Simulation summary

1. TaNb4C5 (R-3m): LAK (remark: doubtful: the k-mesh, or the interpolation on it, may be too coarse) D(E) averaged from about 0.2 eV below to about 0.2 eV above EF 0.366 states/eV per atom
2. TiSe2 (titanium(IV) selenide) (P-3m1), same cell size and shape as SnSe2: DFT (LDA) (remark: doubtful) D(E) averaged from about 0.2 eV below to about 0.2 eV above EF 0.326 states/eV per atom
3. Cr2CN (R-3m), spin polarization neglected: DFT-r2SCAN D(E) averaged from about 0.2 eV below to about 0.2 eV above EF 1.429 states/eV per atom, avg. Fermi velocity vF 2.062 10⁵ m/s
4. TaWCo6 (P-6m2): DFT-PBE D(E) averaged from about 0.2 eV below to about 0.2 eV above EF 0.924 states/eV per atom
5. Ag2Cu2Al (R3m), (0001) biaxial strain, ε = +0.8%: DFT-r2SCAN D(E) averaged from about 0.2 eV below to about 0.2 eV above EF 0.284 states/eV per atom
6. Ba2CoWO6 (Fm-3m): DFT-PBEsol D(E) averaged from about 0.2 eV below to about 0.2 eV above EF 0.460 states/eV per atom, spin polarization around the Fermi energy -100 %, highest spin magnetic moment among all atomic sites 2.551 Bohr magnetons [experimental value: ordered moment 2 μB (cubic double perovskite, rock-salt ordered, powder, for Co, 2 K, neutron diffraction)]
7. SnSi3CGe3 (Pm), (001) biaxial strain, ε = +3%: DFT-r2SCAN D(E) averaged from about 0.2 eV below to about 0.2 eV above EF 0.115 states/eV per atom, E(ε) − E(0) 18.27 meV/atom, ⟨σ∥⟩ (tension positive) 4.750 GPa
8. MnFeCoSn (F-43m), -2.25% uniaxial strain along [110]: DFT-PBEsol D(E) averaged from about 0.2 eV below to about 0.2 eV above EF 0.804 states/eV per atom, avg. Fermi velocity vF 1.583 10⁵ m/s, spin polarization around the Fermi energy 69.17 %, highest spin magnetic moment among all atomic sites 2.795 Bohr magnetons, E(ε) − E(0) 4.349 meV/atom, axial stress under uniaxial loading (tensile positive) -4.743 GPa
9. RuIr (P-6m2), -3.6% biaxial strain in the (0001) plane: TPSS D(E) averaged from about 0.2 eV below to about 0.2 eV above EF 0.985 states/eV per atom, avg. Fermi velocity vF 5.493 10⁵ m/s
10. B1 silver monofluoride: DFT-PBEsol D(E) averaged from about 0.2 eV below to about 0.2 eV above EF 0.642 states/eV per atom, avg. Fermi velocity vF 1.846 10⁵ m/s, single-crystal elastic constant C11 89.11 GPa, single-crystal elastic constant C12 72.29 GPa, single-crystal elastic constant C44 -6.64 GPa
11. TaCo2 (I4/mmm), at a pressure of 9 GPa: DFT-PBE D(E) averaged from about 0.2 eV below to about 0.2 eV above EF 1.406 states/eV per atom, avg. Fermi velocity vF 1.780 10⁵ m/s, spin polarization around the Fermi energy -69.86 %, highest spin magnetic moment among all atomic sites 0.962 Bohr magnetons
12. TiMoRh3Co3 (P4mm), (001)-plane biaxial strain: +1.6%, cell clamped out of plane: SCAN D(E) averaged from about 0.2 eV below to about 0.2 eV above EF 0.653 states/eV per atom
13. SnSi4C3Ge2 (R3m): r2SCAN+rVV10 D(E) averaged from about 0.2 eV below to about 0.2 eV above EF 0.138 states/eV per atom
14. Ge3C (C2/m): DFT (LDA) D(E) averaged from about 0.2 eV below to about 0.2 eV above EF 0.074 states/eV per atom
15. BaSrSi4 (P2/m): r2SCAN+D3(BJ) D(E) averaged from about 0.2 eV below to about 0.2 eV above EF 0.233 states/eV per atom
16. CuGaSi (P4/nmm), (001) biaxial strain, ε = -4.5%: DFT-r2SCAN D(E) averaged from about 0.2 eV below to about 0.2 eV above EF 0.253 states/eV per atom